Computed values

Within r2SCAN, SiO$_{2}$ (space group Pna2$_{1}$, No. 33) is found to have a cell volume per atom of 15 Å3/atom. Measurements on SiO2 (P3121) find a volume of 12.58 Å³/atom (diffraction).
Hf$_{3}$Zr$_{3}$CN$_{5}$ (space group P31m, No. 157) was studied in PBEsol, where its cell volume per atom equals 12 Å3/atom.
Within PBE+D3(BJ), LiOH (space group P4/nmm, No. 129) is found to have a cell volume per atom of 8 Å3/atom. Measurements on it find a volume of 9.08 Å³/atom (diffraction).
Within MACE-MPA-0 (machine-learned potential), χ-WCo$_{3}$ is found to have a cell volume per atom of 12 Å3/atom. In the lab, it shows a volume of 11.69 Å³/atom (diffraction).
pyrite-type MgF$_{2}$ was studied in PBE, where its cell volume per atom equals 10 Å3/atom. When MgF2 (P42/mnm) is measured, the volume is 10.88 Å³/atom (diffraction).
cubic Laves phase SrPd$_{2}$ (space group Fd-3m, No. 227) was studied in r2SCAN, where its cell volume per atom equals 20 Å3/atom. Measurements on SrPd2 (Fd-3m) find a volume of 19.77 Å³/atom (diffraction).
Within PET-OMat-S+D3(BJ) (machine-learned potential), Al$_{2}$GaAs$_{3}$ (aluminum gallium arsenide) (space group Cc, No. 9) is found to have a cell volume per atom of 23 Å3/atom.
Zn$_{3}$WN$_{4}$ (zinc tungsten nitride) (space group Pmn2$_{1}$, No. 31) was studied in PET-OMat-S (machine-learned potential), where its cell volume per atom equals 13 Å3/atom.
PtPd$_{3}$Ge$_{4}$ (platinum palladium germanide) (space group Cmc2$_{1}$, No. 36) was studied in r2SCAN, where its cell volume per atom equals 16 Å3/atom.
Within PET-OMat-S (machine-learned potential), CoPtRhCuAl$_{8}$ (space group Cmmm, No. 65) is found to have a cell volume per atom of 17 Å3/atom.
Within MACE-MPA-0 (machine-learned potential), hexagonal WO3 (space group P6/mmm) is found to have a cell volume per atom of 16 Å3/atom. Measurements on it find a volume of 14.99 Å³/atom (diffraction).
L12 PdAu3 (space group Pm-3m) was studied in EAM (force field), where its cell volume per atom equals 16 Å3/atom.
KTlO (potassium thallium oxide) (space group C2/m, No. 12) was studied in vdW-DF2, where its cell volume per atom equals 26 Å3/atom. In experiments on KTlO (C2/m), the volume is 23.41 Å³/atom (diffraction).
ordered ZnS$_{0.6}$Se$_{0.4}$ (space group Cm, No. 8) was studied in Stillinger-Weber (force field), where its cell volume per atom equals 21 Å3/atom.
Within WC, zinc blende InP is found to have a cell volume per atom of 26 Å3/atom. In experiments on InP (F-43m), the volume is 25.03 Å³/atom (diffraction).
Within PBE+D3(BJ), NbWS$_{3}$Se (space group C2/m, No. 12) is found to have a cell volume per atom of 19 Å3/atom.
ordered Hf$_{0.2}$Ti$_{0.8}$N (space group Immm, No. 71) was studied in RPBE, where its cell volume per atom equals 10 Å3/atom.
nickeline (NiAs) was studied in MACE-MPA-0 (machine-learned potential), where its cell volume per atom equals 15 Å3/atom. When it is measured, the volume is 14.07 Å³/atom (diffraction).
intermetallic CoPt$_{2}$Ni (space group Pmmm, No. 47) was studied in PBE, where its cell volume per atom equals 13 Å3/atom.
intermetallic AuCuSn$_{2}$ (space group P-3m1, No. 164) was studied in MACE-MPA-0 (machine-learned potential), where its cell volume per atom equals 22 Å3/atom.
rock-salt YbS (space group Fm-3m) was studied in r2SCAN, where its cell volume per atom equals 21 Å3/atom. When YbS (Fm-3m) is measured, the volume is 22.87 Å³/atom (diffraction).
HfSn2GeO8 (space group P-1) was studied in LDA, where its cell volume per atom equals 11 Å3/atom.
Within EAM (force field), intermetallic Fe$_{3}$Co (space group Cmmm, No. 65) is found to have a cell volume per atom of 12 Å3/atom.
Within PBEsol, ordered Ga$_{0.5}$Al$_{0.5}$P$_{0.5}$As$_{0.5}$ (space group P3m1, No. 156) is found to have a cell volume per atom of 22 Å3/atom.